1T-SnSe2 [P-3m1]; rVV10 (remark: doubtful: it relaxed to a cell whose proportions differ from the given one's by over 8%; without LO-TO splitting); highest optical phonon frequency at Γ: 221 cm^-1
SrHOI [P63mc], at 1.5 gigapascals; r2SCAN+D4 (remark: without LO-TO splitting); highest optical phonon frequency at Γ: 3717 cm^-1
CdZn3Se4 [P-4m2], (110) biaxial strain, ε = +1.5%; CHGNet 0.3.0 (machine-learned potential) (remark: without LO-TO splitting); highest optical phonon frequency at Γ: 182 cm^-1
IBrCl2 [P-1]; MACE-MPA-0+D3(BJ) (machine-learned potential) (remark: doubtful: it relaxed to a cell whose proportions differ from the given one's by over 8%; without LO-TO splitting); highest optical phonon frequency at Γ: 312 cm^-1
Na2SrPbI6 [R3]; r²SCAN (remark: without LO-TO splitting); highest optical phonon frequency at Γ: 140 cm^-1
BaMg2O3 [Immm], at 8 gigapascals; r²SCAN (remark: without LO-TO splitting); highest optical phonon frequency at Γ: 586 cm^-1
AgAlS2 [P42/m], on the lattice of AgAlSe2; r²SCAN (remark: without LO-TO splitting); highest optical phonon frequency at Γ: 496 cm^-1
BaPdO3 [P63mc], +2.4% uniaxial strain along [11-20], other dimensions held; PBEsol (remark: without LO-TO splitting); highest optical phonon frequency at Γ: 597 cm^-1
Si5CGe4 [I-4m2], at 3 gigapascals; r²SCAN (remark: without LO-TO splitting); highest optical phonon frequency at Γ: 569 cm^-1
Fe2Al3Ga [C2], (001) biaxial strain, ε = -0.5%; r²SCAN (remark: without LO-TO splitting); highest optical phonon frequency at Γ: 496 cm^-1
CaSc2ZrO6 [R3], at 5 gigapascals; r²SCAN (remark: without LO-TO splitting); highest optical phonon frequency at Γ: 685 cm^-1
Heusler TiPd2Sn [Fm-3m]; LDA (remark: without LO-TO splitting); highest optical phonon frequency at Γ: 182 cm^-1
LaPdGe2Si [I4mm], (100) biaxial strain, ε = +1%; PBEsol (remark: without LO-TO splitting); highest optical phonon frequency at Γ: 344 cm^-1
MgRh2NiC [P4/mmm], (110) biaxial strain, ε = -0.8%; HSE06 (remark: without LO-TO splitting); highest optical phonon frequency at Γ: 517 cm^-1
In3Ga2P3Bi2 [R3m]; MACE-MPA-0 (machine-learned potential) (remark: without LO-TO splitting); highest optical phonon frequency at Γ: 358 cm^-1
wurtzite-stannite Cu2CdSiSe4; SevenNet-l3i5 (machine-learned potential) (remark: without LO-TO splitting); highest optical phonon frequency at Γ: 388 cm^-1
WC-type NbN, +1.2% shear deformation between [11-20] and [0001]; optB88-vdW (remark: without LO-TO splitting); highest optical phonon frequency at Γ: 522 cm^-1
Mn2FeZn [F-43m]; r²SCAN (remark: without LO-TO splitting); highest optical phonon frequency at Γ: 231 cm^-1
Sb2Te2Se [Immm]; r²SCAN (remark: without LO-TO splitting); highest optical phonon frequency at Γ: 152 cm^-1 [expt.: Sb2Te2Se (rhombohedral tetradymite-type, R-3m): highest zone-centre phonon 168 cm⁻¹ (300 K, polarised micro-Raman)]
ScKSe2 [R3m]; PBEsol (remark: without LO-TO splitting); highest optical phonon frequency at Γ: 278 cm^-1
delafossite CuGaO2 [R-3m], +1% biaxial strain in the (10-10) plane; PBEsol (remark: without LO-TO splitting); highest optical phonon frequency at Γ: 685 cm^-1 [expt.: unstrained CuGaO2 (rhombohedral delafossite, R-3m): highest zone-centre phonon 729 cm⁻¹ (Raman spectroscopy)]
L12 Pt3Ag [Pm-3m], +2% uniaxial strain along [110]; EAM (force field) (remark: without LO-TO splitting); highest optical phonon frequency at Γ: 190 cm^-1
Sc4GeO8 [C2/m]; r²SCAN (remark: without LO-TO splitting); highest optical phonon frequency at Γ: 718 cm^-1
SrCaO2 [I41/amd]; PET-OMat-S (machine-learned potential) (remark: without LO-TO splitting); highest optical phonon frequency at Γ: 340 cm^-1